DFT results

orthorhombic platinum silicide by r2SCAN meta-GGA → E_f -0.69 eV atom⁻¹ [experimental value: formation enthalpy = -120 kJ/mol (298.15 K)]
Mg4Si3As6Te [R3] by r2SCANh → calculated smallest direct gap 2.50 eV, calculated band gap with SOC 2.34 eV, theoretical density 3.68 g/cc, E_hull (compound itself excluded from the hull) 41 meV atom⁻¹
LiAlGe2P4 [I-4] by HSE06 hybrid DFT → calculated band-gap energy 2.01 eV
Y5ScN6 [C2/m] by HSE06 hybrid DFT → net magnetic moment μ 0.00 μ_B/atom
SrYZr2N4 [R-3m] by r2SCAN meta-GGA → bulk elastic modulus 186 GPa
Cs2Zn2(SO4)3 [P213] by HSE06 hybrid DFT → optical dielectric constant 2.64, frequency of the softest optical mode at the Brillouin-zone center 30 cm^-1, maximum phonon frequency ω_max at Γ (with NAC) 1242 cm^-1
Ge2SbAs3 [Pbam] by r2SCAN+rVV10 with the gap of HSE06, with independent particles → thin-film extinction coefficient (k) at λ = 365 nm 2.42, film RI at 365 nm 3.94
Y2InSbO7 [Imma] by r2SCAN meta-GGA → E_f -2.77 eV atom⁻¹
ScBr2Cl [C2/m], temperature: 300 by Boltzmann equation in r2SCAN+rVV10 → r²SCAN+rVV10 κ_l,avg at T = 300 K 3.1 W/mK, κ_lat along the lowest-conductivity axis (T = 300 K, BTE, r²SCAN) 0.62 W/mK, highest-to-lowest directional ratio of lattice thermal conductivity κ_l at 300 K obtained by solving the BTE with r2SCAN force constants 8.97, mean phonon Γ/ω at 300 K (r2SCAN BTE) 2.84 %, fraction of the phonon thermal conductivity carried by interband tunneling at 300 K (r2SCAN BTE) 6.90 %
SrHg3Ti4O12 [Im-3] by r2SCAN meta-GGA → clamped-ion permittivity ε_∞ computed with the r2SCAN functional 7.27
thallium fluoride (TlF) [P-3m1] by HSE06 hybrid DFT → calculated smallest direct gap 4.17 eV
Ca3YSi4 [Pmm2] by r2SCAN meta-GGA → theoretical density 2.89 g/cc, E_hull (compound itself excluded from the hull) 24 meV atom⁻¹, atomization energy per atom 4.29 eV atom⁻¹, total density of states (TDOS) at E_F 0.41 per eV per atom
Tl12CuIn13Se26 [R3] by r2SCAN meta-GGA → bulk elastic modulus 43 GPa
TiNiPd2(111) surface [P4/mmm], NSP calculation by r2SCAN meta-GGA → surface energy γ 1.82 J m⁻²
alumina (Al2O3) [Pbcn] by r2SCAN meta-GGA → bulk elastic modulus 256 GPa [experimental value: Al2O3 (R-3c): bulk modulus = 254 GPa]
BaLa2Th(BO3)4 [P-1], (100) surface by r2SCAN meta-GGA → ionization potential 5.87 eV